At the r²SCAN, harmonic level, Ca2InN [Cmcm] (element: In) shows a lowest Γ-point optical phonon frequency (r2SCAN, negative if imaginary) of 48 cm⁻¹, a r2SCAN maximum zone-center phonon frequency without the nonanalytic correction of 484 cm⁻¹, a lowest r2SCAN vibrational frequency among modes that double the unit cell (negative for an imaginary mode) of 35 cm⁻¹, a r2SCAN imaginary soft-mode frequency (most negative value, 0 if none) of 0 cm⁻¹, a maximum phonon energy ħω_max (r²SCAN) of 497 cm⁻¹ and a r2SCAN phonon frequency averaged over all modes of 211 cm⁻¹.
According to r²SCAN+rVV10, harmonic, aluminium arsenide (element: Al) has a lowest Γ-point optical phonon frequency (r2SCAN, negative if imaginary) of 360 cm⁻¹, a r2SCAN maximum zone-center phonon frequency without the nonanalytic correction of 360 cm⁻¹, a lowest r2SCAN vibrational frequency among modes that double the unit cell (negative for an imaginary mode) of 77 cm⁻¹, a r2SCAN imaginary soft-mode frequency (most negative value, 0 if none) of 0 cm⁻¹, a maximum phonon energy ħω_max (r²SCAN) of 401 cm⁻¹ and a r2SCAN phonon frequency averaged over all modes of 241 cm⁻¹. Measurements on AlAs (F-43m) find a highest zone-centre phonon of 363 cm⁻¹ (zinc blende, Raman).
According to r²SCAN, harmonic, Sc₂OSe₂ [Pnma] has a lowest Γ-point optical phonon frequency (r2SCAN, negative if imaginary) of 36 cm⁻¹, a r2SCAN maximum zone-center phonon frequency without the nonanalytic correction of 531 cm⁻¹, a lowest r2SCAN vibrational frequency among modes that double the unit cell (negative for an imaginary mode) of 24 cm⁻¹, a r2SCAN imaginary soft-mode frequency (most negative value, 0 if none) of 0 cm⁻¹, a maximum phonon energy ħω_max (r²SCAN) of 549 cm⁻¹ and a r2SCAN phonon frequency averaged over all modes of 231 cm⁻¹.
At the r²SCAN, harmonic level, Zn₂SrO₃ [Cmc2₁] shows a lowest Γ-point optical phonon frequency (r2SCAN, negative if imaginary) of 80 cm⁻¹, a r2SCAN maximum zone-center phonon frequency without the nonanalytic correction of 571 cm⁻¹, a lowest r2SCAN vibrational frequency among modes that double the unit cell (negative for an imaginary mode) of 16 cm⁻¹, a r2SCAN imaginary soft-mode frequency (most negative value, 0 if none) of 0 cm⁻¹, a maximum phonon energy ħω_max (r²SCAN) of 579 cm⁻¹ and a r2SCAN phonon frequency averaged over all modes of 286 cm⁻¹.